Formula & Symmetry & Case & Method & Remark & Result & observed \\
\hline
Ga3AlN4 & P-43m & neutral Al vacancy, 32-atom cell, from the pure elements & PBE+D3(BJ) & doubtful: it includes the strain energy of another functional's geometry & formation energy 9.1 eV & - \\
Al(0 0 1) slab & - & 18.1 Å slab & DFT-LDA & - & DOS near E_F (about ±0.2 eV) 0.391 states/eV per atom & - \\
ScCu2PS2(1 0 0) slab & #139 & 3.7 Å slab & GGA-PBEsol & - & DOS near E_F (about ±0.2 eV) 1.393 states/eV per atom & - \\
Al3Nb3N8 & P-6 & - & DFT-LDA & - & volume 14 Å³/atom & - \\
Na2PdC2(11-20) slab & #164 & 8.9 Å slab & DFT-LDA & - & calculated minimum direct band gap 0.647 eV & bulk Na2PdC2 (P-3m1): smallest direct gap = 2.09 eV (powder, diffuse reflectance) \\
ordered Rb1.5K1.5AuO & P-4m2 & neutral K antisite on the Rb site (site 1 of 2), 30-atom cell & HSE06@PBE & - & calculated largest energy gap near the Fermi level 1.531 eV; calculated electronic gap between occupied and empty levels 1.531 eV & - \\
Ti2CSi & Pmm2 & under +0.8% of biaxial strain in the (001) plane (on the ordered crystal's own axes) & GGA-PBEsol & - & DOS near E_F (about ±0.4 eV) 0.639 states/eV per atom & - \\
BaSrHgAs2(11-20) slab & #156 & 6.9 Å slab & GGA-PBE & - & conduction band minimum below the vacuum level 2.9 eV & - \\
WGeSi & I4mm & (110) surface, 11.6 Å film & GGA-PBEsol & doubtful: it includes the strain energy of another functional's geometry & surface energy γ 2.2 J/m² & - \\
CaZn3Cu2 & P6/mmm & - & r²SCAN & - & DOS near E_F (about ±0.4 eV) 0.414 states/eV per atom & - \\
HfZr2N3 & P-3m1 & neutral N vacancy (next to 3 Hf and 3 Zr), 24-atom cell & GGA-PBEsol & - & avg. 1NN radial relaxation around the defect (+ outward, − inward) 0.038 Å; largest displacement of a host atom 0.038 Å & - \\
magnesite (MgCO3) & #167 & neutral magnesium vacancy defect (Vac_Mg), 40-site supercell & r²SCAN & - & avg. 1NN radial relaxation around the defect (+ outward, − inward) 0.124 Å; largest displacement of a host atom 0.136 Å & - \\
NaLiMn2S4 & #25 & - & SevenNet-l3i5 (machine-learned potential) & not the ground state & Voigt–Reuss–Hill shear modulus 19.00 GPa; E_Hill 49.68 GPa & - \\
TiMo5 & P4/mmm & (101) surface, 12.0 Å film & GGA-PBE & doubtful & DOS near E_F (about ±0.2 eV) 0.814 states/eV per atom & - \\
GeCrTe3 & - & sheet & r²SCAN & - & ionization potential 5.2 eV & - \\
rock-salt ThN & Fm-3m & S substituting for N, 1 in 16 & GGA-PBEsol & doubtful & ΔE_sub 0.3 eV & - \\